Computed values

Compound; Space group; Case; measured; Theory; Cell volume per atom [Å3/atom]
C6H4Br2O2Se; Pc, No. 7; 0.5 GPa; C6H4Br2O2Se (Pc) at ambient pressure: volume = 13.96 Å³/atom (120 K, diffraction); rVV10; 13
Co4Ni3Cu; P2/m, No. 10; -; -; GGA-PBEsol; 10
C2H3N; P21/c; -; volume = 11.06 Å³/atom (201 K, diffraction); rVV10; 10
Lu6PdIn2; P-62m, No. 189; -; -; PET-OMat-S (machine-learned potential); 26